- tetragonal ScB4 (P4/mbm): DFT (r2SCAN) r2SCAN plasma frequency 3.31 eV, electrical resistivity of a square nanowire 8 nm wide at 300 K (r2SCAN) 42.9 uOhm cm, Ziman resistivity ρe-ph at T = 77 K 3.97 uOhm cm, Drude relaxation time at 300 K (r2SCAN) 13.1 fs, r2SCAN relative temperature coefficient of the electron-phonon resistivity, d(ln ρ)/dT, at 300 K 0.415 % per K, ratio of the largest to the smallest principal resistivity calculated with r2SCAN 2.00
- Ti5B4C3 (R-3m): DFT (r2SCAN) rigidity modulus 227 GPa, elastic modulus 525 GPa
- monoclinic GaAlO3 (C2/m): an optimally tuned hybrid (PBE-based, with a spin-orbit correction) offset of the lowest direct gap above the band gap, calculated with the optimally tuned hybrid 0.05 eV
- trigonal AgNdTe2 (P3m1), temperature: 300: Boltzmann equation in PET-OMat, on a structure that the potential relaxed and DFT didn't relative weight of the Wigner coherence term in κ_lat at 300 K (BTE with an ML interatomic potential) 9.57 %, fraction of the scattering of heat-carrying phonons arising from four-phonon (4ph) processes at 300 K in a Boltzmann transport calculation with a machine learning interatomic potential (MLIP) 20.6 %, κ-weighted median phonon MFP (MLIP, BTE, 300 K) 28.8 nm, 300 K lattice thermal conductivity (LTC) along a from the Peierls–Boltzmann equation using a machine-learned potential 1.08 W/mK, lattice contribution to the thermal conductivity along b at 300 K (Boltzmann transport, ML interatomic potential) 1.08 W/mK, κL along c at 300 K (MLIP-BTE) 0.67 W/mK
- rhombohedral CaSnN2 (R-3m): r²SCAN+rVV10 magnetic moment per atom 0.00 μB per atom
- rhombohedral Sr3SnS4 (R-3m): DFT (r2SCAN) formation energy from the elements -1.92 eV per atom
- monoclinic La2(SO4)(SeO3)2 (C2/c): hybrid DFT (HSE06) calculated smallest direct gap 5.84 eV
- AgGaTe2 (I-42d): an optimally tuned hybrid (PBE-based) tuned fraction of short-range exact exchange 30.2 %, spread of the Wannier function used for tuning 3.19 Å²
- tetragonal Si3H4 (I-4m2), NSP calculation: DFT (r2SCAN) V/N 16.1 Å³/atom
- cubic Ta3Os (Pm-3n): DFT (r2SCAN) bulk modulus K 263 GPa
- monoclinic BeAl2SiO6 (P21/c): DFT (r2SCAN) magnetic moment per atom 0.00 μB per atom
- orthorhombic bismuth sulphide (Bi2S3) (Pnma): HSE06+D3, of the electrons alone, at long wavelengths birefringence δ 0.425, RI 3.490
- tetragonal barium zirconium oxide (BaZrO3) (I4/mcm), wavelength: 193, thickness: 2000, diameter: 80, bias: 5, gap: HSE06, bands: semilocal: AMSET (on r²SCAN's bands) μn (photodiode) 44.9 cm²/Vs, photodiode hole mobility μh 6.9 cm²/Vs
- orthorhombic ScTi2Co2Sb3 (Pmn21): hybrid DFT (HSE06) calculated band-gap energy 0.29 eV
- K2Ge2S5·H2O (P1): DFT (r2SCAN) magnetic moment per atom 0.00 μB per atom
- rock-salt lead monosulfide: r²SCAN+rVV10 average electron effective mass 0.19 m0 [lab value: electron mass 0.16 m_e (halite, density-of-states)]
- triclinic GeNbCl5F3 (P-1): hybrid DFT (HSE06) calculated smallest direct gap 2.33 eV
- Ni5Si3 (C2/c), (22-1) surface, no spin: DFT (r2SCAN) surface formation energy 1.95 J/m^2
- monoclinic SrPt3Ga6(0 0 1) (P21/m): DFT (r2SCAN) vacuum work function 3.04 eV
- triclinic TlPb3Cu2GaSiO8 (P-1): r²SCAN+U rigidity modulus 14 GPa, elastic modulus 34 GPa
- orthorhombic ZrW2N4 (Pbcn): hybrid DFT (HSE06) calculated smallest direct gap 1.57 eV
- rhombohedral Cd2Sc3SbS8 (R-3m): hybrid DFT (HSE06) magnetic moment per atom 0.00 μB per atom
- Sc6RhN4 (I4/mmm): DFT (PBEsol) phonon-limited electrical resistivity at 300 K in the lowest-resistivity direction 11.00 uOhm cm, maximum-to-minimum directional resistivity ratio 16.71, Ziman resistivity ρe-ph at T = 77 K 1.20 uOhm cm, phonon-limited temperature coefficient of resistivity α (300 K) 0.462 % per K, electron momentum relaxation time at 300 K (Drude model) 28.6 fs, Drude plasma frequency ωp from PBEsol 3.27 eV
- tetragonal germanium disulphide (GeS2) (P42/nmc): a fit to the RPA's screening (on r²SCAN's bands) range-separation parameter 1.26 Å⁻¹
- rhombohedral indium(II) sulfide (InS) (R3m): HSE06+D3 V/N 25.4 Å³/atom [lab value: InS (Pnnm): volume 23.29 Å³/atom (diffraction)]
- monoclinic Al3SbTe3 (Cm), temperature: 300: Boltzmann equation in PET-MAD, on a structure that the potential relaxed and DFT didn't relative weight of the Wigner coherence term in κ_lat at 300 K (BTE with an ML interatomic potential) 0.00 %, fraction of the scattering of heat-carrying phonons arising from four-phonon (4ph) processes at 300 K in a Boltzmann transport calculation with a machine learning interatomic potential (MLIP) 11.0 %, κ-weighted median phonon MFP (MLIP, BTE, 300 K) 46.7 nm, 300 K lattice thermal conductivity (LTC) along a from the Peierls–Boltzmann equation using a machine-learned potential 5.34 W/mK, lattice contribution to the thermal conductivity along b at 300 K (Boltzmann transport, ML interatomic potential) 9.37 W/mK, κL along c at 300 K (MLIP-BTE) 4.88 W/mK
- rhombohedral Pd3H2 (R-3c), spin-orbit: if heavy: DFT (r2SCAN) logarithmic average phonon frequency ω_log in r2SCAN, including any spin-orbit correction 24.9 meV, London magnetic penetration depth of the defect-free crystal (r2SCAN plus any SOC correction) 41 nm, coherence length ξ of the defect-free superconductor from r2SCAN, with any correction for spin-orbit interaction 1305 nm, electron–phonon coupling constant times mean square phonon energy (r2SCAN, including any spin–orbit correction) 940 meV²
- triclinic Sr3MoO6 (P1): DFT (r2SCAN) V/N 14.2 Å³/atom
- tetragonal ZrNbN (P4/mmm): DFT (r2SCAN) V/N 14.2 Å³/atom
- trigonal PbSi2Se2 (P-3m1): r²SCAN+rVV10 bulk modulus K 61 GPa
- orthorhombic NaTiOF3 (Ama2): r²SCANh (remark: without LO-TO splitting) highest optical phonon frequency at Γ 713 cm-1
- orthorhombic Cs2VSe3 (Cmcm): DFT (r2SCAN) formation energy from the elements -1.27 eV per atom